| Formula | Symmetry | System | Method | Remark | Highest optical phonon frequency at Γ [cm-1] | measured |
|---|---|---|---|---|---|---|
| SrCuPtGa2 | I-4m2, #119 | - | HSE06 | without LO-TO splitting | 206 | - |
| rock-salt ScN | Fm-3m | +3% biaxial strain in the (110) plane, other dimensions held | PET-OMat-S (machine-learned potential) | without LO-TO splitting | 235 | ScN (Fm-3m): highest zone-centre phonon = 340.7 cm⁻¹ (film, spectroscopic ellipsometry) |
| Ca2HgNP | P4/mmm, #123 | - | PBEsol | without LO-TO splitting | 573 | - |
| Mg2Zn2S3Se | P3m1 | - | LDA | without LO-TO splitting | 401 | - |
| SrGa4O7 | C2/c, #15 | +1.5% [010] uniaxial strain, lateral dimensions fixed | PBEsol | without LO-TO splitting | 788 | - |
| TaTi3CN | Imm2, #44 | - | PET-OMAD-S (machine-learned potential) | without LO-TO splitting | 731 | - |
| MnFeNiGa | F-43m, #216 | under 5 GPa | MACE-MPA-0 (machine-learned potential) | without LO-TO splitting | 247 | - |
| Co3Ni | Pm-3m, #221 | - | LDA | without LO-TO splitting | 271 | - |
| K4Cu4SeS3 | Imm2, #44 | (010)-plane biaxial strain: -2.4% | HSE06 | without LO-TO splitting | 339 | - |
| Rb3BAs2 | C2/c, #15 | under 4.5 GPa | HSE06 | without LO-TO splitting | 1048 | - |
| Sn4Si3C | P3m1, #156 | (0001)-plane biaxial strain: +2.25% | MACE-MPA-0 (machine-learned potential) | without LO-TO splitting | 446 | - |
| CrB3 | R-3m, #166 | - | r2SCAN | without LO-TO splitting | 1009 | - |
| InB4NP4 | R3m | - | GFN1-xTB (tight binding) | without LO-TO splitting | 854 | - |
| Sr2Au4ZnAgAl4 | C2/m, #12 | under 1 GPa | r2SCAN | without LO-TO splitting | 306 | - |
| Na2HgSiS4 | I-42m, #121 | - | HISS | without LO-TO splitting | 553 | - |
| HfRuCuSi2 | I-4m2, #119 | (001)-plane biaxial strain: +2.25% | MACE-MPA-0 (machine-learned potential) | without LO-TO splitting | 463 | - |